Computed values

SevenNet-0 (machine-learned potential) predicts that ordered Hf0.75Zr0.25O2 (space group Pmm2, #25) has a volume of 11.4 Å³ per atom. GGA-PBE gives ordered HgS0.5Se0.5 (space group P3m1, #156) ((0001) plane strained biaxially by -0.75%) a theoretical band gap of 0.00 eV. HSE06@PBE predicts that double perovskite Sr2ZnWO6 (space group P21/c, #14) ((001) plane strained biaxially by +1%) has a theoretical smallest direct gap of 5.135 eV. PBEsol0 gives Li2BiNbO6 (space group R3) (on the lattice of Li2TaNbO6) a theoretical band gap of 3.64 eV. PW91 predicts that LiCu3In2 (space group P63/mmc, #194) (remark: doubtful: it includes the strain energy of another functional's geometry) has a formation energy of 0.05 eV per atom. DFT-LDA predicts that GaAlO3 (space group R-3, #148) (+2.4% uniaxial deformation along [0001], cell otherwise fixed) has a theoretical smallest direct gap of 3.567 eV. Measurements on GaAlO3 (alloy, R-3c) find a band gap of 6.45 eV (film, XPS energy-loss onset). GGA-PBEsol predicts that Fe4Co3Pd (space group Im-3m, #229) (uniaxial strain ε = +3% along [111]) has a magnetic moment of 2.05 μB per atom. PBE+D3 predicts that KNaH2O2 (space group Pm) has a volume of 13.0 Å³ per atom. PBE0 gives Ca2TiSnO6 (space group Fm-3m) (on the lattice of Sr2TiSnO6) a theoretical band gap of 5.51 eV. GGA-PBE predicts that tetragonal BaO2 (space group I4/mmm, #139) ((110) in-plane biaxial strain of +2%, no out-of-plane cell relaxation) has a theoretical smallest direct gap of 2.344 eV. r²SCAN+D3(BJ) predicts that NaSr2SiI (space group P4mm, #99) (remark: doubtful: it includes the strain energy of another functional's geometry) has a formation energy of -0.72 eV per atom. GGA-PBEsol predicts that HfSi5C5Sn (space group P3m1, #156) has a density of states within about 0.4 eV of the Fermi level of 0.161 states/eV per atom. r²SCAN predicts that Ta2NbWMo2 (space group Cmm2, #35) ((100) plane strained biaxially by -0.5%) has a volume of 16.6 Å³ per atom. B3LYP predicts that hexagonal WSi2 (space group P6222) has a theoretical smallest direct gap of 1.567 eV. GGA-PBE gives trigonal Ti2C (space group R-3m, #166) a lowest optical phonon at the zone centre (negative if imaginary) of 262.0 cm⁻¹. GGA-PBEsol predicts that Fe2NiB (space group I-4) (+1% biaxial strain in the (001) plane) (remark: doubtful) has an energy relative to the unstrained cell of 2.552 meV/atom.